LC-ωPBE predicts that Al2NP (space group R3m) has a theoretical band gap of 5.30 eV.
QSGW gives MgAl2GeO6 (space group P-3m1) (-2.4% biaxial strain in the (0001) plane) a theoretical band gap of 4.68 eV.
GW (G0W0@r2SCAN) predicts that Pb2Mg2S3Se (space group R3m) has a theoretical band gap of 1.39 eV.
LDA gives SnPt2SSe5 (space group P3m1) (biaxially strained by +3% in the (0001) plane, cell otherwise fixed) a theoretical band gap of 0.00 eV.
r2SCAN+rVV10 gives HfSnS3Se (space group Pm) (remark: doubtful: the gap is so narrow that the bands may be crossed or inverted) a theoretical band gap of 0.14 eV.
HSE06+D3 predicts that LaSeCl (space group Pmmn) (cell parameters taken from YSeCl) has a theoretical band gap of 2.77 eV.
PBEsol+DMFT predicts that NbWS3Se (space group R3m) has a theoretical band gap of 0.00 eV.
MS0 gives Cu5Ge (space group C2/m) a theoretical band gap of 0.00 eV.
TM gives D019 MoCo3 (space group P63/mmc) (-3% axial strain in the [1-100] direction) a theoretical band gap of 0.00 eV.
GW (G0W0@r2SCAN) gives MgSnF6 (space group R-3) (at 10 GPa) a theoretical band gap of 9.97 eV.
HSE06 predicts that PbSnTe2 (space group P2/m) has a theoretical band gap of 0.36 eV.
CAM-B3LYP gives PoBiBr (space group P3m1) a theoretical band gap of 3.27 eV.
LDA gives AgPdAu2In (space group P3m1) (cell parameters taken from CoPdAu2In) a theoretical band gap of 0.00 eV.
GW (G0W0@r2SCAN) gives ruthenium tetraoxide (space group C2/c) (biaxially strained by -3% in the (100) plane, cell otherwise fixed) a theoretical band gap of 4.55 eV.
Experimentally, unstrained BN (hexagonal (hBN), P63/mmc) has an optical gap of 5.9 eV (electron energy loss spectroscopy). rSCAN predicts that h-boron nitride (space group P63/mmc) (-3.6% axial strain in the [1-100] direction) has a theoretical band gap of 4.19 eV.
HSE06 gives SrCuGe3 (space group I4mm) a theoretical band gap of 0.00 eV.